First-principles data

We ran r2SCAN on the (201) surface of La4BiO4I in Cmmm and found that its surface formation energy is 0.79 J/m².

We ran r2SCAN+U on Ti₂O₃ in C2/c, No. 15 and found that its average volume per atom is 10.9 A^3/atom. In the lab, Ti2O3 (R-3c) shows a volume of 10.44 Å³/atom (diffraction).